Calculated properties

Calculations on Sn5Ge7 (space group P2) with DFT-r2SCAN yield a lattice constant a of 6.055 Å, a lattice constant b of 6.066 Å and a lattice constant c of 9.555 Å. Calculations on Mo4ReS9Te (space group Cm) with r2SCAN+D3(BJ) yield a lattice constant a of 18.00 Å, a lattice constant b of 3.230 Å, a lattice constant c of 9.729 Å, a density of 5.813 g/cm³, a mean distance to the nearest neighbour of 2.411 Å and a β of the conventional cell of 94.93 °. With DFT-r2SCAN, we obtain for the Sc_Zr defect in ZrNb3O6 (space group R-3) (1 in every 4 substituted) a lattice constant a of 8.180 Å, a lattice constant c of 14.46 Å, a mean distance from the doped site to its 6 nearest neighbours of 2.115 Å and a change in volume per atom of -0.654 %. Calculations on the Hf_W defect in WRu2 (space group C2/c) (1 in every 16 substituted) with DFT-r2SCAN yield a lattice constant a of 5.409 Å, a lattice constant b of 5.408 Å, a lattice constant c of 12.14 Å, a mean distance from the doped site to its 12 nearest neighbours of 2.814 Å and a change in volume per atom of 0.639 %. Calculations on the Nb_V defect in A15 V3Co (1 in every 24 substituted) with DFT-r2SCAN yield a lattice constant a of 4.637 Å, a mean distance from the doped site to its 14 nearest neighbours of 2.732 Å and a change in volume per atom of 1.367 %. With DFT-r2SCAN, we obtain for the Na_Ge defect in alpha-PbO2-type germanium(IV) oxide (1 in every 16 substituted) a lattice constant a of 4.321 Å, a lattice constant b of 5.423 Å, a lattice constant c of 4.806 Å, a mean distance from the doped site to its 6 nearest neighbours of 2.102 Å and a change in volume per atom of 2.823 %. Calculations on orthorhombic silver aluminium oxide with DFT-r2SCAN yield a lattice constant a of 5.391 Å, a lattice constant b of 6.968 Å and a lattice constant c of 5.421 Å. As measured, it has a = 5.431, b = 6.98, c = 5.375 Å (diffraction, on the paper's own axes). With DFT-r2SCAN, we obtain for Bi2O2Se (space group I4/mmm) a lattice constant a of 3.893 Å and a lattice constant c of 12.29 Å. Measurements on it find a = 3.891, c = 12.21 Å (quoted from Boller 1973). With DFT-r2SCAN, we obtain for Ru4IrNiAl4 (space group P4mm) a lattice constant a of 2.934 Å and a lattice constant c of 15.20 Å. With DFT-HSE06, we obtain for CsTlO2 (space group C2/m) a lattice constant a of 3.533 Å, a lattice constant c of 20.12 Å, a density of 8.460 g/cm³, a mean distance to the nearest neighbour of 2.503 Å and a mean distance from Tl to its 6 nearest neighbours of 2.335 Å. Calculations on the Te_S defect (site 5 of 9) in Nb2S9 (space group P-1) (Te doping level: 5.56%) with r2SCAN+D3(BJ) yield a lattice constant a of 7.891 Å, a lattice constant b of 8.128 Å, a lattice constant c of 8.115 Å, a mean distance from the doped site to its nearest neighbour of 2.664 Å and a change in volume per atom of 4.463 %. With DFT-r2SCAN, we obtain for Ga8P5As3 (space group R3m) a lattice constant a of 3.911 Å and a lattice constant c of 76.68 Å. Calculations on TiSn2S2Se4 (space group P-3m1) with r2SCAN+D3(BJ) yield a lattice constant a of 3.689 Å and a lattice constant c of 18.23 Å. Calculations on Ru3Cu8 (space group C2/m) with DFT-r2SCAN yield a lattice constant a of 8.142 Å, a lattice constant b of 3.696 Å and a lattice constant c of 9.315 Å. Calculations on the Mg_Ag defect (next to 9 Ag and 3 Cu) in Ag3Cu7 (space group R-3m) (Mg doping level: 11.1%) with DFT-r2SCAN yield a lattice constant a of 2.689 Å, a lattice constant c of 64.03 Å, a mean distance from the doped site to its 12 nearest neighbours of 2.767 Å and a change in volume per atom of -0.174 %. With DFT-PBEsol, we obtain for Zr7SnNb2C4N6 (space group Cm) (middle dopant–dopant configuration) a lattice constant a of 11.23 Å, a lattice constant b of 6.482 Å, a lattice constant c of 13.69 Å and a shortest distance between the two Sn atoms of 4.573 Å. With DFT-r2SCAN, we obtain for Se substituting for I in γ-CuI (space group F-43m) (1 in 16) a lattice constant a of 5.985 Å, a mean distance from the doped site to its 4 nearest neighbours of 2.324 Å and a change in volume per atom of -1.731 %. With DFT-r2SCAN, we obtain for HgZn3S4 (space group R3m) a lattice constant a of 3.882 Å and a lattice constant c of 77.34 Å. Calculations on the Au_P defect in wurtzite-derived Mg2PN3 (1 in every 6 substituted) with DFT-r2SCAN yield a lattice constant a of 9.861 Å, a lattice constant b of 5.618 Å, a lattice constant c of 4.861 Å, a mean distance from the doped site to its 4 nearest neighbours of 2.018 Å and a change in volume per atom of 4.688 %. Calculations on Sr2CdPAs (space group Cmc21) with DFT-HSE06 yield a lattice constant a of 4.388 Å, a lattice constant b of 16.63 Å, a lattice constant c of 7.693 Å, a density of 4.655 g/cm³, a mean distance to the nearest neighbour of 2.825 Å and a shortest distance between two atoms of 2.628 Å. With DFT-r2SCAN, we obtain for the Hf_Cu defect in stannite Cu2ZnSiTe4 (space group I-42m) (1 in every 10 substituted) a lattice constant a of 6.011 Å, a lattice constant c of 12.12 Å, a mean distance from the doped site to its 4 nearest neighbours of 2.726 Å and a change in volume per atom of 2.970 %. With r2SCAN+D3(BJ), we obtain for TiSnS3Se (space group P3m1) a lattice constant a of 3.583 Å and a lattice constant c of 23.80 Å. Calculations on the Pt_Sb defect in famatinite-type Cu3SbSe4 (1 in every 4 substituted) with DFT-r2SCAN yield a lattice constant a of 5.629 Å, a lattice constant c of 11.17 Å, a mean distance from the doped site to its 4 nearest neighbours of 2.431 Å and a change in volume per atom of -2.307 %. Calculations on the Cr_Nb defect in Nb3Al2C (space group P4132) (1 in every 24 substituted) with DFT-r2SCAN yield a lattice constant a of 7.080 Å, a mean distance from the doped site to its 2 nearest neighbours of 2.111 Å and a change in volume per atom of -0.639 %. With DFT-r2SCAN, we obtain for the Sn_Zn defect in Mg3PtPd2Zn3 (space group P-62m) (1 in every 9 substituted) a lattice constant a of 7.549 Å, a lattice constant c of 2.899 Å, a mean distance from the doped site to its 13 nearest neighbours of 2.916 Å and a change in volume per atom of 2.084 %. With DFT-r2SCAN, we obtain for the Ga_Hg defect in CsCl-type CaHg (1 in every 16 substituted) a lattice constant a of 3.755 Å, a mean distance from the doped site to its 8 nearest neighbours of 3.221 Å and a change in volume per atom of -0.427 %. Calculations on the Sb_Ti defect in KLaTi2O6 (space group P4/mmm) (1 in every 8 substituted) with DFT-r2SCAN yield a lattice constant a of 3.928 Å, a lattice constant c of 7.853 Å, a mean distance from the doped site to its 6 nearest neighbours of 1.963 Å and a change in volume per atom of 1.294 %. With r2SCAN+D3(BJ), we obtain for Ag substituting for Hg in HgAlSCl (space group P3m1) (1 in 9) a lattice constant a of 3.599 Å, a lattice constant c of 9.318 Å and a change in volume per atom of 0.906 %. Calculations on Ir8Co (space group I4/mmm) with DFT-r2SCAN yield a lattice constant a of 8.078 Å, a lattice constant c of 3.809 Å, a density of 21.34 g/cm³, a mean distance to the nearest neighbour of 2.677 Å and a shortest distance between two atoms of 2.672 Å. With DFT-r2SCAN, we obtain for TiVMo6 (space group P4/mmm) a lattice constant a of 4.421 Å and a lattice constant c of 6.258 Å. Calculations on ZrSn3S7Te (space group P3m1) with r2SCAN+D3(BJ) yield a lattice constant a of 3.710 Å and a lattice constant c of 24.20 Å. With DFT-r2SCAN, we obtain for PtPd2Au (space group C2/m) a lattice constant a of 4.845 Å, a lattice constant b of 2.797 Å, a lattice constant c of 9.350 Å, a density of 16.09 g/cm³, a mean distance to the nearest neighbour of 2.784 Å and a β of the conventional cell of 99.92 °.